First-principles data

orthorhombic PbBiO2I (space group Cmcm)
functional: HSE06
calculated band gap: 2.76 eV
observed: PbBiO2I (alloy, I4/mmm): band gap 2.2 eV (absorption edge in diffuse reflectance at ambient pressure)

reidite-type HfSiO4
functional: DD-r2SCANH with spin-orbit coupling
calculated band gap: 7.86 eV
observed: HfSiO4 (amorphous): band gap 6.0 eV